Q: What does PET-OMat-S (machine-learned potential) give for Mg₅La₄Y [P4/mmm]?
A: The volume is 30.4 A^3/atom.

Task: estimate the DFT (PBEsol) result for Zr₂Ni₂GaSb [I4̄2d].
Answer: volume 17.6 A^3/atom

Task: estimate the hybrid DFT (HSE06) result for RhPt₃ [Fmmm].
Answer: volume 14.7 A^3/atom

Task: estimate the DFT (PBEsol) result for ordered Ge₀.₇₅Si₀.₂₅ [I4̄2d].
Answer: volume 22.0 A^3/atom

Q: What does OFR2 give for V₆CrRu [P4/mmm]?
A: The volume is 12.7 A^3/atom.

Task: estimate the DFT (r2SCAN) result for TaNi₅PdAl [P4/mmm].
Answer: volume 12.1 A^3/atom

Q: What does DFT (PBEsol) give for ZrPbO₄ [I4₁md]?
A: The volume is 13.5 A^3/atom.

Task: estimate the HSE06+D3 result for Bi₂Se₂Te [Cm].
Answer: volume 30.7 A^3/atom
Measurements on Bi2Se2Te (R-3m) find a volume of 29.43 Å³/atom (diffraction).

Task: estimate the PET-OMat-S (machine-learned potential) result for Hf₂VC₃ [P3̄m1].
Answer: volume 11.3 A^3/atom

Q: What does rigid-ion Morse (force field) give for aluminium oxide (Al₂O₃) [Cmc2₁]?
A: The volume is 11.9 A^3/atom.
Experimentally, Al2O3 (R-3c) has a volume of 8.48 Å³/atom (diffraction).

Q: What does PET-OMat-S (machine-learned potential) give for Sc₃Ni₃Li₂ZnAl₃ [Imm2]?
A: The volume is 14.8 A^3/atom.

Q: What does MACE-MPA-0 (machine-learned potential) give for PtNiZn₃ [C2/c]?
A: The volume is 13.6 A^3/atom.

Task: estimate the optPBE-vdW result for Zr₆AlGaSe₂ [Amm2].
Answer: volume 21.7 A^3/atom

Task: estimate the r2SCAN+rVV10 result for Rh3Sn4 [R-3m].
Answer: volume 19.8 A^3/atom

Task: estimate the DFT (PBEsol) result for Ir₂CuO₆ [P4₂/mnm].
Answer: volume 10.3 A^3/atom

Task: estimate the DFT (r2SCAN) result for Ti₃NiPt₃Bi₄ [Cm].
Answer: volume 22.1 A^3/atom

Q: What does SevenNet-0 (machine-learned potential) give for RuRh₄ [I4/m]?
A: The volume is 14.2 A^3/atom.

Q: What does DFT (PBEsol) give for PtAu₂ [P3̄m1]?
A: The volume is 16.2 A^3/atom.

Q: What does hybrid DFT (HSE06) give for ZnGa2S2Te2 [P1]?
A: The volume is 26.0 A^3/atom.

Q: What does DFT (r2SCAN) give for Ba5SrLa2In8 [I4/mmm]?
A: The volume is 36.0 A^3/atom.

Q: What does DFT (PBEsol) give for Ga5As2Sb3 [I-4m2]?
A: The volume is 26.1 A^3/atom.

Q: What does DFT (PBEsol) give for Ru₂Ir₃Zn [P4/mmm]?
A: The volume is 13.7 A^3/atom.

Q: What does r2SCAN+rVV10 give for ZrCoGe [Pnma]?
A: The volume is 15.2 A^3/atom.

Q: What does DFT (r2SCAN) give for Mg4La2PdPt [Amm2]?
A: The volume is 23.6 A^3/atom.

Task: estimate the hybrid DFT (HSE06) result for lanthanum vanadate (LaVO₄) [P4/nbm].
Answer: volume 13.3 A^3/atom
As measured, LaVO4 (P21/c) has a volume of 13.90 Å³/atom (293 K, diffraction).

Task: estimate the DFT (r2SCAN) result for Zr₃PtPd₂Zn₃ [P6̄2m].
Answer: volume 17.4 A^3/atom

Task: estimate the Stillinger-Weber (force field) result for Hg₈S₆TeSe [Pm].
Answer: volume 26.4 A^3/atom

Task: estimate the EAM (force field) result for Ta6Mo [R-3].
Answer: volume 17.6 A^3/atom

Q: What does DFT (PBEsol) give for Fe3Ni8 [C2/m]?
A: The volume is 10.6 A^3/atom.

Q: What does DFT (PBEsol) give for PtAgCu₂ [I4/mmm]?
A: The volume is 13.6 A^3/atom.

Q: What does BEEF-vdW give for chalcopyrite AgTlS₂?
A: The volume is 27.3 A^3/atom.

Q: What does SevenNet-0+D3(BJ) (machine-learned potential) give for SrTl2O2 [R-3m]?
A: The volume is 21.2 A^3/atom.